Computed values

When trigonal HgCd₂MgTe₄ (P3m1, no. 156) is calculated with r²SCAN, the calculated lowest direct band-gap energy E_dir is 0.776 eV. We ran DFT-LDA on tetragonal PtPdSi₂ (P4mm, no. 99) and found that its atomic volume is 13.9 Å³ per atom. We ran SevenNet-0 (machine-learned potential) on orthorhombic Zn₂SrO₃ (Immm, no. 71) and found that its atomic volume is 12.8 Å³ per atom. We ran DFT-LDA on IrNi3Au6Al2 (P3m1) and found that its calculated band gap is 0.00 eV. When cubic XeF₂ (Fm3̄m, no. 225) is calculated with rVV10, the calculated band gap is 0.00 eV. When orthorhombic V₃C (Pnma, no. 62) is calculated with AM05 (remark: doubtful: it includes the strain energy of another functional's geometry), the E − E(Cmcm) is 12.56 meV/atom. We ran r²SCAN on monoclinic Au₄Cu₅Hf (C2/m, no. 12) and found that its near-Fermi-level density of states (DOS, window half-width ≈ 0.2 eV) is 0.313 states/eV per atom. When SrCa3Po4 (Pm-3m) (+0.5% biaxial strain in the (110) plane) is calculated with HSEsol, the calculated lowest direct band-gap energy E_dir is 2.084 eV and the median energy of optical excitations is 5.034 eV. We ran GGA-PBEsol on tetragonal FeCs₃O₄ (I4/mmm, no. 139) (remark: doubtful: the gap is so narrow that the bands may be crossed or inverted) and found that its calculated band gap is 0.12 eV. We ran GGA-PBEsol on Cu2ZnPbS4 (Ama2) and found that its heat of formation is -0.38 eV per atom. When monoclinic C₃H₃BrN₂S₃ (P2₁/m, no. 11) is calculated with HSE06+D3, the atomic volume is 17.3 Å³ per atom. We ran r²SCAN on Co4Ni5In (P4/mmm) and found that its near-Fermi-level density of states (DOS, window half-width ≈ 0.2 eV) is 0.982 states/eV per atom, its near-E_F spin polarization is -72.35 %, its polycrystalline shear modulus in the Voigt-Reuss-Hill approximation is 74.42 GPa, its E_Hill is 196.9 GPa, its elastic tensor component C11 is 292.0 GPa and its elastic tensor component C12 is 106.0 GPa. When C11H24Cl6Ga2Te2 (P-1) (at 1 GPa) is calculated with r²SCAN+D4 (remark: doubtful), the effective mass of electrons is 2.54 m₀. We ran B1WC on trigonal SnSeO (P3₁, no. 144) ((0001) biaxial strain, ε = -0.5%) and found that its calculated band gap is 2.04 eV. When tetragonal CuZr₂Hf (P4/mmm, no. 123) is calculated with PET-OMat-S (machine-learned potential), the lowest optical phonon frequency at Γ (imaginary shown as negative) is 96.23 1/cm. When orthorhombic AlGa₂NiCu₂Ti₃ (Amm2, no. 38) is calculated with r²SCAN, the ρ_calc is 6.487 g/cc, the mean nearest-neighbour distance is 2.514 Å, the cell parameter a is 3.092 Å, the length of lattice vector b is 11.95 Å, the c is 6.868 Å and the Cu-site bond length averaged over the 11 nearest neighbours is 2.692 Å. We ran r²SCAN on trigonal MnAs₂O₆ (P3̄1m, no. 162) (magnetic ordering: UUD) and found that its largest local magnetic moment (spin contribution) is 4.485 μ_B and its energy relative to the ferromagnetically initialized state is -5.974 meV per Mn atom. We ran GGA-PBEsol on wurtzite MgTe (uniaxial [112̄0] strain of -1.5%) and found that its hole eff. mass (directional harmonic avg.) is 0.525 m₀, its E_strain is 0.776 meV/atom and its uniaxial stress σ (positive in tension) is -0.492 GPa. We ran HSE12 on tetragonal Ga₂NiCoCa (P4₂/mmc, no. 131) and found that its calculated band gap is 0.00 eV. When orthorhombic FeAgCo₄ (Pmm2, no. 25) is calculated with OFR2, the near-Fermi-level density of states (DOS, window half-width ≈ 0.2 eV) is 0.870 states/eV per atom, the near-E_F spin polarization is -66.14 % and the largest local magnetic moment (spin contribution) is 2.775 μ_B. We ran SevenNet-l3i5 (machine-learned potential) on rhombohedral Ta₂TiV₂C₅ (R3m, no. 160) and found that its atomic volume is 10.2 Å³ per atom. In the lab, CO2 (Pa-3) at ambient pressure shows a volume of 14.82 Å³/atom (150 K, diffraction). When tetragonal CO₂ (P4₂/mnm, no. 136) (pressure: 1 GPa) is calculated with HSE06+D3, the atomic volume is 13.7 Å³ per atom. When hexagonal Ge₃SiC₄ (P6̄m2, no. 187) (uniaxial [112̄0] strain of -1%) is calculated with r²SCAN+rVV10, the effective mass of electrons is 0.37 m₀. We ran GGA-PBEsol on rhombohedral TaAg₃SSe₃ (R3m, no. 160) ((112̄0) biaxial strain, ε = +1%) and found that its atomic volume is 28.2 Å³ per atom.